DFT results

PET-OMAD-S (machine-learned potential) gives Ga3PAs2 in #119 (lattice fixed to that of In3PAs2) an arithmetic mean of the Voigt and Reuss shear moduli of 30.35 GPa, a Young's modulus (Voigt–Reuss–Hill average) of 60.90 GPa, an elastic constant C11 of 62.67 GPa, an elastic constant C12 of -4.83 GPa, an elastic constant C13 of 3.22 GPa and an elastic constant C33 of 55.36 GPa. PET-OMat-S (machine-learned potential) predicts that Zr2VN3 in #164 has an arithmetic mean of the Voigt and Reuss shear moduli of 125.2 GPa, a Young's modulus (Voigt–Reuss–Hill average) of 319.2 GPa, an elastic constant C11 of 379.6 GPa, an elastic constant C12 of 144.8 GPa, an elastic constant C13 of 174.8 GPa and an elastic constant C33 of 380.4 GPa. MACE-MPA-0 (machine-learned potential) gives HfNb2CN2 in #164 an arithmetic mean of the Voigt and Reuss shear moduli of 122.0 GPa, a Young's modulus (Voigt–Reuss–Hill average) of 317.8 GPa, an elastic constant C11 of 420.8 GPa, an elastic constant C12 of 185.7 GPa, an elastic constant C13 of 202.6 GPa and an elastic constant C33 of 386.8 GPa. DFT (PBE) gives wurtzite zinc selenide an arithmetic mean of the Voigt and Reuss shear moduli of 26.86 GPa, a Young's modulus (Voigt–Reuss–Hill average) of 69.60 GPa, an elastic constant C11 of 94.78 GPa, an elastic constant C12 of 42.21 GPa and an elastic constant C13 of 31.29 GPa. In experiments on ZnSe (F-43m), the shear modulus is 29.1 GPa and the Young's modulus is 67 GPa (polycrystal, standard CVD). vdW-DF2 predicts that PbTiI6 in #146 has an arithmetic mean of the Voigt and Reuss shear moduli of 8.03 GPa, a Young's modulus (Voigt–Reuss–Hill average) of 20.90 GPa, an elastic constant C11 of 29.61 GPa, an elastic constant C12 of 13.01 GPa and an elastic constant C13 of 10.96 GPa. PET-OMat-S (machine-learned potential) predicts that CoPd2Ni in #156 has an arithmetic mean of the Voigt and Reuss shear moduli of 60.08 GPa, a Young's modulus (Voigt–Reuss–Hill average) of 161.6 GPa, an elastic constant C11 of 268.2 GPa, an elastic constant C12 of 139.6 GPa, an elastic constant C13 of 113.9 GPa and an elastic constant C33 of 291.0 GPa. SevenNet-0+D3(BJ) (machine-learned potential) predicts that TiSiN2O in Cc has an arithmetic mean of the Voigt and Reuss shear moduli of 38.87 GPa, a Young's modulus (Voigt–Reuss–Hill average) of 101.4 GPa, a Poisson's ratio (Hill) of 0.304, a longitudinal wave velocity of the polycrystalline aggregate of 7.001 km/s, an isotropic aggregate V_S of 3.717 km/s and a θ_D from the mean sound velocity of 511.1 K. PET-OMat-S (machine-learned potential) predicts that HfWB in P3m1 (on the lattice of HfWC) has an arithmetic mean of the Voigt and Reuss shear moduli of 86.74 GPa, a Young's modulus (Voigt–Reuss–Hill average) of 231.6 GPa, an elastic constant C11 of 404.9 GPa, an elastic constant C12 of 148.2 GPa, an elastic constant C13 of 153.5 GPa and an elastic constant C33 of 385.3 GPa. optB88-vdW gives orthorhombic SiSe2 in Ibam an arithmetic mean of the Voigt and Reuss shear moduli of 7.35 GPa and a Young's modulus (Voigt–Reuss–Hill average) of 19.17 GPa. MACE-MPA-0 (machine-learned potential) gives Heusler MnNi2Sn in Fm-3m an arithmetic mean of the Voigt and Reuss shear moduli of 42.50 GPa, a Young's modulus (Voigt–Reuss–Hill average) of 116.2 GPa, an elastic constant C11 of 160.9 GPa, an elastic constant C12 of 138.1 GPa, an elastic constant C44 of 93.73 GPa and a Poisson's ratio (Hill) of 0.367. rev-vdW-DF2 predicts that wurtzite InN in P63mc has an arithmetic mean of the Voigt and Reuss shear moduli of 51.47 GPa, a Young's modulus (Voigt–Reuss–Hill average) of 136.0 GPa, an elastic constant C11 of 201.9 GPa, an elastic constant C12 of 99.79 GPa, an elastic constant C13 of 80.74 GPa and an elastic constant C33 of 213.0 GPa. In the lab, it shows a C12 of 104 GPa (wurtzite, 300 K). In the lab, InN (P63mc) shows a C11 of 225 GPa (film, grazing-incidence inelastic x-ray scattering), a C13 of 108 GPa (film, grazing-incidence inelastic x-ray scattering) and a C33 of 265 GPa (film, grazing-incidence inelastic x-ray scattering). DFT (PBE) predicts that lanthanum yttrium sulfide in #156 has an arithmetic mean of the Voigt and Reuss shear moduli of 13.08 GPa, a Young's modulus (Voigt–Reuss–Hill average) of 36.65 GPa, an elastic constant C11 of 93.00 GPa, an elastic constant C12 of 65.00 GPa and an elastic constant C13 of 48.91 GPa. PET-MAD-S 1.6 (machine-learned potential) gives HfTaNb2N4 in P3m1 an arithmetic mean of the Voigt and Reuss shear moduli of 184.2 GPa, a Young's modulus (Voigt–Reuss–Hill average) of 443.2 GPa, an elastic constant C11 of 501.8 GPa, an elastic constant C12 of 164.6 GPa, an elastic constant C13 of 85.41 GPa and an elastic constant C33 of 565.0 GPa. PET-OMat-S (machine-learned potential) predicts that CoNiAl2 in Cmmm has an arithmetic mean of the Voigt and Reuss shear moduli of 65.85 GPa, a Young's modulus (Voigt–Reuss–Hill average) of 174.1 GPa, a Poisson's ratio (Hill) of 0.322, a longitudinal wave velocity of the polycrystalline aggregate of 6.458 km/s, an isotropic aggregate V_S of 3.309 km/s and a θ_D from the mean sound velocity of 484.1 K. PET-OMat-S (machine-learned potential) predicts that TaHfWC3 in #107 has an arithmetic mean of the Voigt and Reuss shear moduli of 174.5 GPa, a Young's modulus (Voigt–Reuss–Hill average) of 436.2 GPa, an elastic constant C11 of 523.2 GPa, an elastic constant C12 of 222.7 GPa, an elastic constant C13 of 127.2 GPa and an elastic constant C33 of 617.0 GPa. MACE-MPA-0 (machine-learned potential) gives Ga3ScO6 in R3 an arithmetic mean of the Voigt and Reuss shear moduli of 74.69 GPa, a Young's modulus (Voigt–Reuss–Hill average) of 197.0 GPa, an elastic constant C11 of 317.4 GPa, an elastic constant C12 of 155.6 GPa, an elastic constant C13 of 108.8 GPa and an elastic constant C33 of 265.7 GPa. SevenNet-0 (machine-learned potential) gives InGaSn2O6 in #146 an arithmetic mean of the Voigt and Reuss shear moduli of 45.37 GPa, a Young's modulus (Voigt–Reuss–Hill average) of 122.8 GPa, an elastic constant C11 of 219.1 GPa, an elastic constant C12 of 129.9 GPa, an elastic constant C13 of 99.76 GPa and an elastic constant C33 of 177.2 GPa. DFT (PBEsol) gives CaMgS2 in P4/mmm an arithmetic mean of the Voigt and Reuss shear moduli of 45.62 GPa, a Young's modulus (Voigt–Reuss–Hill average) of 111.9 GPa, an elastic constant C11 of 127.1 GPa, an elastic constant C12 of 47.45 GPa and an elastic constant C13 of 29.96 GPa. MACE-MPA-0 (machine-learned potential) gives Hf2NbO6 in #164 an arithmetic mean of the Voigt and Reuss shear moduli of 101.2 GPa, a Young's modulus (Voigt–Reuss–Hill average) of 269.9 GPa, an elastic constant C11 of 414.0 GPa, an elastic constant C12 of 180.4 GPa, an elastic constant C13 of 234.0 GPa and an elastic constant C33 of 324.7 GPa. PET-OMAD-S (machine-learned potential) gives HfSiC2 in #186 an arithmetic mean of the Voigt and Reuss shear moduli of 56.22 GPa, a Young's modulus (Voigt–Reuss–Hill average) of 151.4 GPa, an elastic constant C11 of 270.9 GPa, an elastic constant C12 of 107.4 GPa, an elastic constant C13 of 103.0 GPa and an elastic constant C33 of 320.1 GPa. PET-OMat-S (machine-learned potential) gives TiMoCoAl in Pmmm an arithmetic mean of the Voigt and Reuss shear moduli of 57.42 GPa, a Young's modulus (Voigt–Reuss–Hill average) of 154.2 GPa, a Poisson's ratio (Hill) of 0.342, a longitudinal wave velocity of the polycrystalline aggregate of 5.942 km/s, an isotropic aggregate V_S of 2.909 km/s and a θ_D from the mean sound velocity of 403.1 K. PET-OMAD-S+D3(BJ) (machine-learned potential) gives CuAu-I-type GaAs0.5Sb0.5 an arithmetic mean of the Voigt and Reuss shear moduli of 33.96 GPa, a Young's modulus (Voigt–Reuss–Hill average) of 86.13 GPa, an elastic constant C11 of 112.0 GPa, an elastic constant C12 of 25.93 GPa, an elastic constant C13 of 47.60 GPa and an elastic constant C33 of 90.78 GPa. SevenNet-l3i5 (machine-learned potential) gives Sc2GaAlO6 in #187 an arithmetic mean of the Voigt and Reuss shear moduli of 85.61 GPa, a Young's modulus (Voigt–Reuss–Hill average) of 222.7 GPa, an elastic constant C11 of 287.5 GPa, an elastic constant C12 of 143.6 GPa, an elastic constant C13 of 136.8 GPa and an elastic constant C33 of 267.2 GPa. DFT-LDA gives 2H-silicon carbide in #186 (initial structure: wurtzite) an arithmetic mean of the Voigt and Reuss shear moduli of 189.7 GPa, a Young's modulus (Voigt–Reuss–Hill average) of 445.6 GPa, an elastic constant C11 of 517.4 GPa, an elastic constant C12 of 113.7 GPa and an elastic constant C13 of 58.13 GPa. Experimentally, SiC (phase not stated) has a shear modulus of 169 GPa (296 K, listed among synthetic fibers). Experimentally, SiC (α (mainly 6H), P63mc) has a Young's modulus of 410 GPa (ceramic, 99.3% dense, sintered with 3700 ppm B, minor graphite).